According to DFT (r2SCAN), CsCl-type ZrCo (remark: not the ground state; without LO-TO splitting) has a highest Γ-point phonon frequency of 194 cm^-1. At the HSE06+D3(BJ) level, Mg3Te2S (#8) shows an electron effective mass of 0.24 m0. At the MS0 level, MoTa3 (#71) (at a pressure of 8 GPa) shows a density of states N(E) averaged over approximately EF ± 0.2 eV of 0.869 states/eV per atom and a Fermi-surface average of vF of 5.177 10⁵ m/s. According to PET-OMat-S+D3(BJ) (machine-learned potential), LiGaC (#216) (remark: without LO-TO splitting) has a highest Γ-point phonon frequency of 550 cm^-1. At the DFT (PBEsol) level, SiC2As4 (Pn-3m) (remark: without LO-TO splitting) shows a highest Γ-point phonon frequency of 1016 cm^-1. At the DFT (PBEsol) level, FeB (P-6m2) (+0.75% biaxial strain in the (11-20) plane) shows a volume of 8 A^3/atom. As measured, unstrained FeB (Pnma) has a volume of 8.23 Å³/atom (300 K, diffraction). At the TASK level, ordered In0.8Al0.2As (#119) shows an electron effective mass of 0.07 m0. At the hybrid DFT (HSE06) level, BaMgIn3 (#119) ((001) plane strained biaxially by -0.5%) (remark: without LO-TO splitting) shows a highest Γ-point phonon frequency of 194 cm^-1. According to DFT (PBEsol), CaScZn4 (#216) has a B0 of 72 GPa. At the HSE12s level, MgCuO2 (#67) shows a volume of 9 A^3/atom. At the HSE06+BSE level, ThO2 (Fm-3m) (-0.75% uniaxial strain along [111]) (remark: doubtful) shows a binding energy Eb of the lowest-energy direct exciton of 0.521 eV and an index of refraction at 589 nm (excitons included) of 2.185. In experiments on unstrained ThO2 (fluorite, Fm-3m), the refractive index is 2.18 (single crystal, at 390 nm, 300 K, spectroscopic ellipsometry). At the MACE-MPA-0 (machine-learned potential) level, Cu2AuAsSe4 (#121) shows a GH of 11.82 GPa, a VRH Young's modulus of 32.98 GPa, a second-order elastic constant C11 of 67.92 GPa, a second-order elastic constant C12 of 50.45 GPa, a second-order elastic constant C13 of 46.25 GPa and a second-order elastic constant C33 of 56.12 GPa. At the r2SCAN+D3(BJ) level, ordered GaTe0.125Se0.875 (#156) (uniaxial [11-20] strain of -0.75%) shows a lowest optical-branch frequency at the BZ center (negative for an imaginary mode) of 11.78 cm^-1. At the DFT (r2SCAN) level, Cd5S2Se3 (R3m) (-0.5% biaxial strain in the (0001) plane) shows a volume of 27 A^3/atom. According to DFT (r2SCAN), TaNb3Mo4 (Pmmm) (+1.6% uniaxial strain along [010], other dimensions held) (remark: without LO-TO splitting) has a highest Γ-point phonon frequency of 247 cm^-1. At the hybrid DFT (HSE06) level, MgCd2Zn3Te6 (#8) shows a theoretical band gap Eg of 1.8 eV. According to DFT (r2SCAN), CdSn (#221) has a volume of 25 A^3/atom. At the hybrid DFT (HSE06) level, ordered Sc0.75Al0.25N (#139) ((001) plane strained biaxially by +1%) shows an ε⊥ (normal to the (001) plane) of -0.612 %. At the DFT (r2SCAN) level, Cu2NiSiO4 (#10) (uniaxial [001] strain of -0.8%) shows a magnetization M of 0.2 Bohr magnetons per atom. At the hybrid DFT (HSE06) level, LaZr2Ir2 (#139) (at a pressure of 2 GPa) shows a lowest optical-branch frequency at the BZ center (negative for an imaginary mode) of 77.72 cm^-1. At the HSE06+D3 level, SeOF2 (#11) (remark: without LO-TO splitting) shows a highest Γ-point phonon frequency of 1050 cm^-1. At the DFT (PBEsol) level, Ca2SiTe4 (I-42m) shows an E_form of -0.7 eV per atom. According to PBEsol+SOC, Ni5Ag (#65) has a magnetization M of 0.5 Bohr magnetons per atom. At the PET-OMat-S (machine-learned potential) level, ordered Ga0.75Al0.25As0.5P0.5 (#25) shows an orientation-averaged phonon thermal conductivity at 300 K of 27.82 W/(m K) and a directionally averaged lattice thermal conductivity at 300 K without isotope scattering of 28.35 W/(m K).